At the PBEsol+DMFT level, ferroelectric lithium metaniobate (-1% biaxial strain in the (0001) plane) shows a maximum PM-phase persistent d-shell moment of 0.000 μB and a largest instantaneous d-shell magnetic moment of 1.359 μB.
According to MACE-MPA-0 (machine-learned potential), Co2PdPt5 (I4/mmm) (-1.2% uniaxial strain along [001]) has a volume per atom of 15 Å³/atom.
At the r²SCAN level, trigonal Au₃CsS₂ (P3̄m1, no. 164) shows a volume per atom of 30 Å³/atom. Measurements on it find a volume of 28.11 Å³/atom (diffraction).
According to LDA, trigonal B₃Al₃P₂Sb₄ (P3m1, no. 156) has an electronic density of states near the Fermi level (within about 0.4 eV) of 0.329 states/eV per atom.
According to HSE, tetragonal Mn₂LuSi₂ (I4/mmm, no. 139) (remark: doubtful) has an enthalpy of formation of -0.5 eV per atom.
At the EAM (force field) level, Ta2PtPd (Amm2) shows a wavenumber of the lowest-lying optical phonon at the Brillouin zone centre (negative if imaginary) of -29.13 1/cm.
According to HSE, GaCuOS (R-3m) has a calculated band gap of 0.0 eV.
According to GGA-PBEsol, trigonal Al₂WV₃C₂ (P3m1, no. 156) has a resistivity ρ at 300 K of 17 micro-ohm cm.
At the GGA-PBEsol level, MnFe2Al (Fm-3m) (on the lattice of MnFe2Ga) shows an electronic density of states near the Fermi level (within about 0.2 eV) of 0.501 states/eV per atom, a mean Fermi velocity ⟨v_F⟩ of 1.137 10⁵ m/s, a DOS spin polarization near E_F of 79.00 % and a largest atomic spin magnetic moment of 2.213 μB.
At the r²SCAN level, tetragonal HgMgGe₂As₄ (I4̄, no. 82) shows a calculated smallest direct gap of 0.319 eV.
At the TASK level, Sr2ScO3H (I4mm) shows a calculated band gap of 5.6 eV.
At the GAM level, orthorhombic CuRuTa₂ (Cmmm, no. 65) shows a calculated band gap of 0.0 eV.